Within revPBE, a (0001) film of GaP (about 13 Å thick, with In for the outermost Ga) is found to have an electronic DOS in a window of about ±0.2 eV centered on the Fermi energy of 0.558 states/eV per atom. A neutral vacancy on the tantalum sublattice (V_Ta) in ordered Ta0.5Nb0.5Co2 (space group F-43m, No. 216) (24-atom cell) was studied in DFT-PBE (remark: doubtful), where its total spin magnetic moment of the cell equals 4.042 μ_B. A (001) slab of rocksalt calcium sulfide (space group Fm-3m, No. 225) (5.6 Å film) was studied in DFT-PBEsol, where its electron affinity equals 2.37 eV. Within DFT-PBE, a (010) slab of ordered Si0.75Ge0.25 (space group Imm2, No. 44) (6.4 Å film, hydrogen-capped) is found to have an E_surf with the bulk solid and H2 molecules as reference states of 0.183 J/m². Within EAM (force field), eta2-AlCu (space group C2/m) is found to have a mean atomic volume of 13.4 A^3/atom. When it is measured, the volume is 14.03 Å³/atom (diffraction). Within DFT-PBEsol, a (010) slab of ordered Ta0.5Nb0.5As0.5P0.5 (space group Imm2, No. 44) (6.8 Å film) (remark: doubtful: it includes the strain energy of another functional's geometry) is found to have a surface energy of 2.68 J/m². A (010) slab of CoPdNi2 (space group C2/m, No. 12) (7.8 Å film) was studied in DFT-PBE, where its mean distance to the closest neighbouring atom equals 2.435 angstrom, its slab thickness between the outermost nuclei equals 6.670 angstrom and its shortest interatomic distance equals 2.380 angstrom. A neutral Te vacancy (next to 3 Nb) in MoNbTe4 (space group P-6m2) (24-atom cell, from the pure elements) was studied in DFT (LDA) (remark: doubtful: it includes the strain energy of another functional's geometry), where its formation energy equals 2.24 eV. A 2D form of ordered Sb2Se2.5S0.5 was studied in PET-OMAD-S (machine-learned potential) (remark: doubtful: the cell and its end members may not have kept one structure), where its ΔE_mix vs. isostructural 2D Sb2S3 and 2D Sb2Se3 equals -1.039 meV/atom. Within DFT-r2SCAN, an aluminum dopant on a gallium site (Al_Ga) in In3GaBr3 (space group Pm-3m, No. 221) (1 in 4) is found to have an electronic DOS in a window of about ±0.4 eV centered on the Fermi energy of 0.262 states/eV per atom. Within DFT-PBEsol, a ruthenium dopant on a molybdenum site (Ru_Mo) in Nb2MoCN2 (space group P-6m2, No. 187) (1 in 4) is found to have an electronic DOS in a window of about ±0.4 eV centered on the Fermi energy of 0.391 states/eV per atom. Within DFT-r2SCAN, CdZn2O3 (space group R3, No. 146) is found to have a calculated energy gap of 0.63 eV. PdAuSn2 (space group P-3m1) was studied in DFT (LDA), where its electronic DOS in a window of about ±0.2 eV centered on the Fermi energy equals 0.337 states/eV per atom and its mean Fermi speed equals 9.850 10⁵ m/s. Within DFT-PBE, a sheet of ScSbSe2Te (space group R3m) (2 layers) (remark: doubtful) is found to have an ionization potential (IP) of 4.01 eV. The (001) surface of ThB12 (space group Fm-3m) (7.6 Å film) was studied in DFT-PBEsol (remark: doubtful: the average over energy may be far from the value at the Fermi level itself, and can even change the other way), where its electronic DOS in a window of about ±0.2 eV centered on the Fermi energy equals 0.399 states/eV per atom. Within r2SCAN+rVV10, a phosphorus dopant on a sulfur site (P_S) (site 2 of 4) in NbW2SnS8 (space group P-6m2, No. 187) (1 in 24) is found to have a lattice parameter along the a axis of 3.317 angstrom, a c-axis length of 24.61 angstrom, an average bond length at the dopant site (3 nearest neighbors) of 2.449 angstrom and a relative change in volume per atom of 0.178 %. Si6Ge2CSn3 (space group Cm, No. 8) was studied in DFT-PBEsol, where its calculated energy gap equals 0.00 eV. W2MoSi5Ge (space group C2) was studied in DFT (LDA), where its formation energy from the elements equals -0.36 eV/atom. A neutral strontium interstitial (Sr_i) in ordered Ba0.5Sr0.5NbO3 (space group P4/mmm, No. 123) (30-atom cell) was studied in DFT-PBE, where its electronic DOS in a window of about ±0.4 eV centered on the Fermi energy equals 0.268 states/eV per atom. Within DFT-PBEsol, NaPd3 (space group I4/mmm, No. 139) is found to have an electronic DOS in a window of about ±0.2 eV centered on the Fermi energy of 1.151 states/eV per atom and a mean Fermi speed of 2.151 10⁵ m/s. Within DFT-PBEsol, a (11-20) slab of WC-type vanadium carbide (8.4 Å film) is found to have a work function φ of 3.90 eV. Experimentally, VC (Fm-3m) has a work function of 3.85 eV (298 K). Si4Ge3C (space group Cm, No. 8) was studied in DFT-PBEsol, where its mean atomic volume equals 18.0 A^3/atom. A (11-20) slab of B2NP (space group R3m, No. 160) (7.2 Å film) was studied in PW91, where its ionization potential (IP) equals 4.94 eV. Within DFT-HSE06, a neutral Pb-on-Ba antisite in Ba2PbTiO6 (space group Fm-3m) (30-atom cell) is found to have a calculated widest DOS gap near the Fermi level E_F of 2.484 eV and a calculated energy gap between occupied and unoccupied states of 2.484 eV.